At the PBE0 level, Na₄NCl in P-6m2 shows a computed bandgap of 0.53 eV. At the LDA level, W2Ni3Co3 in Amm2 (on the lattice of W2Rh3Co3) shows an electronic DOS in a window of about ±0.2 eV centered on the Fermi energy of 0.883 states/eV per atom and a highest spin magnetic moment among all atomic sites of 0.001 μ_B. According to PBE, open-framework Si (Si24) has a CBM effective mass of 0.30 m0. Experiment gives Si (Fd-3m) an electron mass of 0.26 mₑ (a conductivity mass). According to PBEsol, TiHf₄CN₄ in R3m ((0001) plane strained biaxially by -4.5%) has a volume of 10.5 Å3/atom. At the PET-OMAD-S (machine-learned potential) level, ordered In₀.₄Ga₀.₄Al₀.₂N in I-4m2 shows a wavenumber of the lowest-lying optical phonon at the Brillouin zone centre (negative if imaginary) of 84.24 cm⁻¹. At the PBEsol level, PbF₂ in Fm-3m (remark: without LO-TO splitting) shows a highest-frequency Γ mode without LO–TO splitting of 249 cm⁻¹. Experimentally, PbF2 (Fm-3m) has a highest zone-centre phonon of 257 cm⁻¹ (300 K, Raman scattering). At the LDA level, ordered MgSn₀.₂₅Ge₀.₂₅Si₀.₅O₃ in P1 ((100) plane strained biaxially by +1%) (remark: doubtful) shows a directional harmonic mean hole mass ⟨1/m_h*⟩⁻¹ of 4.118 m0. According to PBE, HfAl₂CdO₆ in P-3m1 has a volume of 11.5 Å3/atom. According to rigid-ion Morse (force field), SnAl₂SrO₆ in R32 (remark: without LO-TO splitting) has a highest-frequency Γ mode without LO–TO splitting of 877 cm⁻¹. At the HSE06 level, Hf₃LaSrLiO₉ in P3m1 shows a computed direct band gap of 5.363 eV. At the MS2 level, Ga₃PAsSb in P3m1 (remark: doubtful: it includes the strain energy of another functional's geometry) shows an enthalpy of formation of -0.24 eV per atom. At the PBE level, Rh₆ScC₂Se₂ in Pm shows an electronic DOS in a window of about ±0.4 eV centered on the Fermi energy of 0.598 states/eV per atom. At the PBEsol level, CoAgAl2 in P4/mmm (-3.6% biaxial strain in the (001) plane) shows an out-of-plane strain normal to (001) of 5.907 %. At the PBEsol level, PdNa₂H₂ in I4/mmm shows an enthalpy of formation of -0.26 eV per atom. According to revPBE, CuAu₂Co in C2/m (remark: doubtful: it includes the strain energy of another functional's geometry) has an enthalpy of formation of 0.26 eV per atom. At the r²SCAN level, SnTiPb₂O₆ in Pmm2 shows a CBM effective mass of 0.62 m0. At the r²SCAN level, Nb₂WZrHfN₅ in Imm2 shows a computed bandgap of 0.00 eV. At the LDA level, WCrB₂ in Amm2 ((100) plane strained biaxially by +2.4%, remaining dimensions unchanged) shows a mean distance to the closest neighbouring atom of 2.028 Å, a minimum first-shell distance around B of 1.799 Å and a longest center-to-vertex distance in the B coordination polyhedron of 1.799 Å. At the HSE06 level, GeSi₅ in P3m1 shows a computed direct band gap of 2.190 eV. According to r²SCAN, ordered Hf₀.₇₅Ti₀.₂₅N in Pm-3m (ε = +1.5% along [111], all other strain components zero) has a mean distance to the closest neighbouring atom of 2.241 Å, a minimum first-shell distance around Ti of 2.241 Å and a longest center-to-vertex distance in the Ti coordination polyhedron of 2.241 Å. At the PBE+D3(BJ) level, Al₂MgS₂Se₂ in R-3m ((0001) plane strained biaxially by -2.4%) (remark: without LO-TO splitting) shows a highest-frequency Γ mode without LO–TO splitting of 587 cm⁻¹. According to PBE+SOC, Ta₄GeC₃ in P-43m (ε = +1.5% along [001], all other strain components zero) has an electronic DOS in a window of about ±0.2 eV centered on the Fermi energy of 0.382 states/eV per atom. At the PBE+D3(BJ) level, CdCaBr₄ in P2/m shows a volume of 30.4 Å3/atom. According to rev-vdW-DF2, Mo₃W₂NbS₆Se₆ in P-62m (+1.5% uniaxial strain parallel to [0001]) (remark: doubtful) has an electronic DOS in a window of about ±0.4 eV centered on the Fermi energy of 0.203 states/eV per atom.